Simulation summary

rutile-type MnF2
functional: AM05
lattice parameter a: 4.891 angstrom
c-axis length: 3.281 angstrom
measured: a = 4.87, c = 3.31 Å (tetragonal)

PbB4O7 (Pmn21)
functional: HSE06+D3
computed band gap E_g: 5.65 eV

BiTeCl (P63mc, No. 186), geometry: r2SCAN-rVV10
functional: r2SCANh
computed direct band gap: 1.98 eV
measured: band gap = 0.77 eV (an absorption edge that doping may raise slightly, at 5 K, by infrared transmission, on thin flakes)

EuK2GeSe5 (P21/c, No. 14)
functional: HSE06 hybrid DFT
ΔH_f: -1.14 eV atom⁻¹

tetragonal MoBaO4
functional: PBE0
rigidity modulus μ of the isotropic aggregate: 25.5 GPa
E (polycrystalline average): 67.0 GPa
polycrystalline Poisson's ratio ν: 0.313
stiffness matrix element C11: 94.7 GPa
stiffness matrix element C12: 50.5 GPa
stiffness matrix element C13: 41.9 GPa

monoclinic Cu2GeS3 (Cc, No. 9)
functional: optB86b-vdW
ΔH_f: -0.36 eV atom⁻¹
measured: formation enthalpy = -213.7 kJ/mol (298 K, EMF)

alpha-V2O5
functional: DFT (PBE)
ΔH_f: -2.29 eV atom⁻¹
measured: formation enthalpy = -373 kcal/mol (298 K)

half-Heusler SnNiHf (F-43m, No. 216)
functional: r2SCAN, corrected for spin-orbit coupling
ΔH_f: -0.68 eV atom⁻¹

sinoite (Si2ON2)
functional: vdW-DF3-opt2
stiffness matrix element C33: 312 GPa
stiffness matrix element C44: 134 GPa
stiffness matrix element C66: 71.1 GPa

C15 TaCo2 (Fd-3m)
functional: DFT (PBE)
lattice parameter a: 6.725 angstrom
measured: a = 6.752 Å (C15)

orthorhombic BeSiN2 (Pna21)
functional: r2SCAN+D3
ΔH_f: -1.45 eV atom⁻¹

Fe2Ge3 (P-4c2, No. 116)
functional: HSE06 hybrid DFT
ΔH_f: 0.16 eV atom⁻¹

Sr(N3)2 (Fddd)
functional: PBE0
computed band gap E_g: 5.75 eV

PbBiO2Cl (Cmcm), on the r2SCAN structure
functional: PBEsol-1/2
computed band gap E_g: 3.61 eV
measured: optical gap = 2.45 eV (at an unstated temperature, by diffuse reflectance, on a powder)

chrysoberyl (Al2BeO4), at the r2SCAN geometry
functional: G0W0@r2SCAN
computed band gap E_g: 10.03 eV
measured: band gap = 9.0 eV (single crystal, 300 K, estimate from VUV reflection and luminescence excitation spectra)

AlB2-type HoB2
functional: r2SCAN meta-GGA
V/N: 11.9 Å3/atom
measured: volume = 11.85 Å³/atom (diffraction)

half-Heusler NiHoSb
functional: DFT-LDA
V/N: 19.6 Å3/atom
measured: volume = 20.46 Å³/atom (diffraction)

rocksalt AgF, at the r2SCAN geometry
functional: HSE06 hybrid DFT
computed direct band gap: 3.05 eV
measured: smallest direct gap = 4.63 eV (single crystal, direct transition at zone centre)

BaAl4Se7 (Pc)
functional: vdW-DF2
ΔH_f: -1.24 eV atom⁻¹

rocksalt RbH (Fm-3m, No. 225)
functional: r2SCAN+rVV10
V/N: 26.3 Å3/atom
measured: volume = 27.50 Å³/atom (diffraction)

hexagonal TiB2
functional: r2SCAN+rVV10
lattice parameter a: 3.023 angstrom
c-axis length: 3.215 angstrom
measured: a = 3.03, c = 3.23 Å

SnTl2S3 (C2/m, No. 12), geometry: r2SCAN-rVV10
functional: HSE06 hybrid DFT
computed band gap E_g: 1.42 eV
measured: band gap = 1.44 eV (monoclinic)

MgAgAs-type PdErSb
functional: vdW-DF2
rigidity modulus μ of the isotropic aggregate: 31.8 GPa
E (polycrystalline average): 83.4 GPa
polycrystalline Poisson's ratio ν: 0.311
stiffness matrix element C11: 107 GPa
stiffness matrix element C12: 56.7 GPa
stiffness matrix element C13: 56.7 GPa
measured: Young's modulus = 123 GPa (half-Heusler, polycrystal, spark plasma sintered, PEM)

Pd2TiIn (Fm-3m)
functional: vdW-DF-cx
lattice parameter a: 6.370 angstrom
measured: a = 6.365 Å

HgTe (F-43m)
functional: BEEF-vdW
stiffness matrix element C33: 37.4 GPa
stiffness matrix element C44: 16.3 GPa
stiffness matrix element C66: 16.3 GPa
measured: C44 = 22.6 GPa

CuLaOSe (P4/nmm, No. 129)
functional: optB88-vdW
ΔH_f: -2.16 eV atom⁻¹

δ-NaAsSe2, geometry: r2SCAN-rVV10
functional: HSE06 hybrid DFT
computed band gap E_g: 1.65 eV
measured: NaAsSe2 (Pc): optical gap = 1.87 eV (roughly, from a Tauc plot that assumes a direct gap, at room temperature, by diffuse reflectance, on a powder)

olivine-type NiLiPO4
functional: revPBE
lattice parameter a: 10.220 angstrom
b: 5.997 angstrom
c-axis length: 4.769 angstrom
measured: a = 10.02 Å (olivine, orthorhombic Pnma, Pnma setting, on the paper's own axes)

CuAu-type IrNb
functional: r2SCAN0
bulk modulus B_0: 300 GPa
measured: bulk modulus = 301 GPa (CuAu type)

defect chalcopyrite In2CdTe4, geometry: r2SCAN-rVV10
functional: CAM-B3LYP
computed band gap E_g: 3.94 eV
measured: band gap = 1.15 eV (indirect)

orthorhombic KCN (Pmmn, No. 59)
functional: vdW-DF-cx, Reuss's bound, as under hydrostatic pressure
bulk modulus B_0: 15 GPa
measured: KCN (cubic, Fm-3m): bulk modulus = 14.3 GPa (single crystal, 298 K, derived from single-crystal elastic constants)

NbSbO4 (Pna21, No. 33)
functional: DFT (PBE)
V/N: 14.3 Å3/atom
measured: volume = 13.47 Å³/atom (diffraction)